* LiCaPb₂ (space group F4̄3m), on the lattice of LiCaIn2: RPBE density of states N(E) averaged over approximately EF ± 0.2 eV 0.411 states/eV per atom, avg. Fermi velocity vF 6.249 10⁵ m/s
* NiAs-type PtSn (space group P63/mmc): PBEsol heat of formation -0.60 eV/atom [experiment: formation enthalpy = -0.6071 eV/atom (298 K, direct calorimetry)]
* Ta₂O₅ (space group Pmmn): CHGNet 0.3.0+D3(BJ) (machine-learned potential) average volume per atom 14.0 Å3/atom [experiment: Ta2O5 (Pmmm): volume = 12.73 Å³/atom (diffraction)]
* ordered NiSe₀.₅S₀.₅ (space group P6̄m2): r2SCAN+rVV10 theoretical band gap 0.00 eV
* ordered Mg₀.₇₅Zn₀.₂₅O (space group Pm3̄m), +1.5% shear strain between [001] and [110]: revPBE+U+D4 (remark: doubtful) directionally averaged hole effective mass (harmonic mean) 1.005 m_e
* ordered Hf₀.₅Ti₀.₅O₂ (space group I4̄m2), -0.8% biaxial strain in the (001) plane: PBE lowest optical phonon frequency at Γ (imaginary shown as negative) -98.53 cm-1
* HfSSe, sheet: HSE06 (remark: doubtful) EA 4.81 eV
* Ti₂PtSe₂Te₄ (space group P3m1): rev-vdW-DF2 heat of formation -0.70 eV/atom
* WMo₂Si₆ (space group C222): r2SCAN longest Si–X distance (X = first-shell neighbor) 2.678 Å
* ε-FeSi, at 8 GPa: PBE average volume per atom 10.6 Å3/atom
* InAlO₃ (space group Pm3̄m): PBE Poisson's ratio (Voigt–Reuss–Hill average) 0.303, polycrystalline longitudinal sound velocity 6.868 km s⁻¹, transverse sound velocity vt of the polycrystalline aggregate 3.651 km s⁻¹, Debye temperature ΘD from the average sound velocity 558.7 K
* CoFe (space group Pm3̄m): PBEsol (remark: doubtful) density of states N(E) averaged over approximately EF ± 0.2 eV 0.753 states/eV per atom
* Pb₂ZnTe₃ (space group P3̄m1): SevenNet-0 (machine-learned potential) (remark: without LO-TO splitting) highest phonon wavenumber at q = 0 (without LO–TO splitting) 121 cm-1
* Er2Mn3As4 (space group P21/c): PBE average volume per atom 17.9 Å3/atom
* TlGeI3 (space group Cmcm): TPSS theoretical direct band gap 1.850 eV
* HfTaV₂Si₄ (space group Pmmm): MACE-MPA-0 (machine-learned potential) heat of formation -0.27 eV/atom
* CSiO₄ (space group P3̄m1): r2SCAN (remark: doubtful) electron effective mass 0.43 m_e
* Nb₂TiWO₈ (space group Cm), -1.5% uniaxial strain along [001]: PBEsol density of states N(E) averaged over approximately EF ± 0.4 eV 0.302 states/eV per atom, elastic strain energy 2.361 meV/atom, uniaxial stress σ (positive in tension) -3.363 GPa
* ordered W₀.₅Mo₀.₅S₂ (space group P6̄m2), -1% biaxial strain in the (0001) plane: GW (G0W0@PBE) theoretical band gap 1.29 eV [experiment: unstrained W0.5Mo0.5S2 (alloy, P63/mmc): band gap = 1.4 eV (photoluminescence at ambient conditions)]
* M′-type NdTaO₄, +1% biaxial strain in the (010) plane: PBEsol longest Ta–X distance (X = first-shell neighbor) 2.173 Å, perpendicular strain ε⊥ along the (010) normal -0.987 %
* Pd₃Bi₂AlI₂ (space group I4̄m2), at 1.5 GPa: PBE+D3(BJ) lattice parameter a 3.719 Å, c 27.52 Å, ρ_calc 8.881 g/cm³, mean NN distance 2.817 Å, smallest first-neighbour distance of iodine 3.097 Å, longest I–X distance (X = first-shell neighbor) 3.097 Å
* Li6MnO4 (space group P63mc): PBEsol (remark: doubtful) directionally averaged hole effective mass (harmonic mean) 6.250 m_e
* HfZn₂Ga (space group P4/mmm): LDA density of states N(E) averaged over approximately EF ± 0.2 eV 0.275 states/eV per atom, avg. Fermi velocity vF 7.229 10⁵ m/s
* ordered In₀.₅Ga₀.₅Se (space group P4/mmm): PBEsol+D3(BJ) average volume per atom 21.5 Å3/atom
* CaBe2Ge2-type ThNi₂P₂, +0.75% biaxial strain in the (100) plane: r2SCAN average volume per atom 15.2 Å3/atom
* ZrNb₂TaN₄ (space group Cm): MACE-MPA-0 (machine-learned potential) lowest optical phonon frequency at Γ (imaginary shown as negative) 97.58 cm-1
* Sn2PtS5Se (space group P3m1): rev-vdW-DF2 theoretical band gap 0.50 eV
* BiTiO₃ (space group R3̄c): WC density of states N(E) averaged over approximately EF ± 0.2 eV 0.437 states/eV per atom
* Al2Ga4P3As3 (space group P1): r2SCAN average volume per atom 21.5 Å3/atom
* Cs2MnSe2 (space group Ibam), on the lattice of Cs2MnTe2: r2SCANh theoretical band gap 2.22 eV
* ThAu2 (space group P6/mmm), at 1.5 GPa: SevenNet-0 (machine-learned potential) (remark: without LO-TO splitting) highest phonon wavenumber at q = 0 (without LO–TO splitting) 124 cm-1
* ordered InTe₀.₅Se₀.₂₅S₀.₂₅ (space group P3m1), P3m1 order with 0% unlike pairs: PBE+D3(BJ) E_rel (reference: P3m1 ordering, 25% unlike pairs) -1.571 meV/atom